Computed values

monoclinic ordered In₀.₂₅Al₀.₇₅N [Pm] by PBEsol => atomic volume 11.6 Å³ per atom
tetragonal PtCo₂W [I4̄m2], no spin by r2SCAN => electronic density of states near the Fermi level (within about 0.4 eV) 1.159 states/eV per atom
cubic ZnAg₂Sc [Fm3̄m] by LDA => formation energy per atom -0.28 eV/atom
trigonal MgPbSrH₆ [P3m1], +3.6% shear strain between [0001] and [1-100] by HSE06 => strong optical absorption onset E_onset at 10 μm⁻¹ 3.614 eV, optical reflectance for 589 nm light 19.78 %, n(589 nm) 2.602, extinction coefficient κ (λ = 589 nm) 0.000, n(193 nm) 1.534, extinction coefficient κ (λ = 193 nm) 1.750
rhombohedral Sn₃CoAu₃ [R3̄] by PBEsol => formation energy per atom 0.01 eV/atom
trigonal Hg₅CdSSe₅ [P3m1] by Stillinger-Weber (force field) => frequency of the lowest Γ-point optical mode (negative values denote imaginary frequencies) 23.94 cm⁻¹
rhombohedral AuRu₃Y₂ [R3̄m] by PET-OMat-S (machine-learned potential) => formation energy per atom -0.36 eV/atom
tetragonal GaAgSe₂ [P4₂/m] by M06-SX => theoretical energy band gap 3.61 eV [experimental value: GaAgSe2 (I-42d): band gap = 1.8 eV (powder, optical band gap)]
monoclinic C₁₂H₈O₂S [C2/c], at 1.5 GPa by r²SCAN+D3(BJ) => reciprocal of the direction-averaged inverse hole effective mass 2.362 mₑ
rhombohedral SnZn₂GeO₆ [R3] by PBEsol => formation energy per atom -1.60 eV/atom
In3AlNAs3 [P3m1], +2.4% biaxial strain in the (0001) plane by r²SCANh => theoretical energy band gap 0.20 eV
hexagonal ZrSi₂ [P6₂22] by PET-OMat-S (machine-learned potential) => elastic stiffness c44 63.18 GPa, Poisson's ratio (Voigt–Reuss–Hill average) 0.236, speed of sound (longitudinal, polycrystalline) 6.770 km s⁻¹, polycrystalline transverse sound velocity 3.977 km s⁻¹, elastic Debye temperature θ_D 512.7 K [experimental value: ZrSi2 (Cmcm): Poisson's ratio = 0.22, Debye temperature = 678 K]